According to PBE+D3, a sheet of Si3H has an electron affinity of 3.79 eV.
According to GGA-PBEsol, NaNbSe2(11-20) (space group P63/mmc) (7.0 Å thin film) has an electron affinity of 3.47 eV.
At the r²SCAN level, HfSnO4(110) (space group I41md) (7.2 Å thin film) shows an electron affinity of 5.14 eV.
At the GGA-PBEsol level, In3AsSb2(010) (space group Imm2) (20.3 Å thin film) shows an electron affinity of 4.46 eV.
According to revPBE, an atomically thin sheet of MoWS4 has an electron affinity of 3.80 eV.
At the HSE06@PBE level, NaCl-type NaBr(110) (4.2 Å thin film) shows an electron affinity of 2.05 eV. Measurements on NaBr (Fm-3m) find an electron affinity of 0.4 eV (experimental parameter quoted from the review by Poole et al.).
According to HSE06@PBE, tetragonal ZrO2(100) (10.8 Å thin film) has an electron affinity of 1.60 eV. Measurements on ZrO2 (phase not stated) find an electron affinity of 2.4 eV.
According to GGA-PBE, Al3GaP4(010) (space group Cm) (5.8 Å thin film) has an electron affinity of 4.52 eV.
According to PBE+D3(BJ), an atomically thin sheet of Sb2SeTe2 (space group R3m) (number of layers: 2) (remark: doubtful) has an electron affinity of 4.91 eV.
At the DFT-LDA level, rock-salt PbTe(001) (space group Fm-3m) (19.7 Å thin film) shows an electron affinity of 4.06 eV. Experiment gives PbTe (Fm-3m) an electron affinity of 4.6 eV (photoemission).
At the r2SCAN+D3(BJ) level, an atomically thin sheet of t-BaSnF4 (1-layer-thick film) shows an electron affinity of 1.34 eV.
At the GGA-PBE level, wurtzite AlP(10-10) (space group P63mc) (10.1 Å thin film) shows an electron affinity of 3.86 eV.
At the r2SCAN+rVV10 level, Pb5S4Te(110) (space group C2/m) (8.2 Å thin film) shows an electron affinity of 3.45 eV.
According to rev-vdW-DF2, an atomically thin sheet of Ge2SSe (space group Pmc21) (number of layers: 4) (remark: doubtful) has an electron affinity of 3.71 eV.
At the GGA-PBE level, the (110) surface of Mg3Zn2O5 (space group I4/mmm) (4.2 Å film) shows an electron affinity of 2.82 eV.
At the r2SCAN+rVV10 level, rock-salt CsCl(110) (space group Fm-3m) (9.8 Å thin film) shows an electron affinity of 0.82 eV.
According to HSE06@PBE, the (110) surface of zinc-blende SiGe (space group F-43m) (9.8 Å film, hydrogen-capped) has an electron affinity of 3.16 eV.
At the HSE level, an atomically thin sheet of Bi3SbTe6 (space group Cm) (number of layers: 2) shows an electron affinity of 4.31 eV.
According to GGA-PBEsol, Si(110) (hydrogen-terminated film, 3.9 Å thick) has an electron affinity of 3.07 eV.
According to GGA-PBEsol, Cd5S3Se2(100) (space group I-4m2) (8.4 Å thin film) has an electron affinity of 4.35 eV.
According to PBEsol+D3(BJ), an atomically thin sheet of BiSbTe3 (space group R3m) (number of layers: 3) has an electron affinity of 4.50 eV.
According to r²SCAN, an atomically thin sheet of MoTe2 has an electron affinity of 3.93 eV.
At the GGA-PBE level, InP(110) (4.2 Å thin film) shows an electron affinity of 3.57 eV. When it is measured, the electron affinity is 4.4 eV ((110) face, derived from the photoelectric threshold).
At the HSE level, an atomically thin sheet of CrIBr2 shows an electron affinity of 4.47 eV.
At the HSE level, an atomically thin sheet of SnO (space group Pnma) (1-layer-thick film) shows an electron affinity of 2.58 eV. In the lab, SnO (P4/nmm) shows an electron affinity of 3.8 eV (printed film about 4 nm thick, UPS).
According to PBE+D3, GaAlNAs(11-20) (space group R3m) (7.1 Å thin film) has an electron affinity of 4.50 eV.
According to HSE, stannite Cu2CdGeSe4(100) (14.3 Å thin film) has an electron affinity of 4.75 eV.
At the GGA-PBEsol level, GaAlNP(11-20) (space group P3m1) (3.5 Å thin film) shows an electron affinity of 3.18 eV.
At the GGA-PBE level, a Sb dopant on a Se site (Sb_Se) (site 2 of 2) in a sheet of Al6Te2SSe3 (1 out of 9) (remark: doubtful) shows an electron affinity of 4.90 eV.
At the PBE+D3 level, an atomically thin sheet of InGaS2 (space group R3m) (1-layer-thick film) (remark: doubtful) shows an electron affinity of 4.25 eV.
At the r²SCAN level, SnSi3(100) (space group Pmma) (hydrogen-terminated film, 5.9 Å thick) shows an electron affinity of 3.47 eV.
At the DFT-LDA level, AlB2N3(100) (space group Imm2) (4.1 Å thin film) shows an electron affinity of 4.67 eV.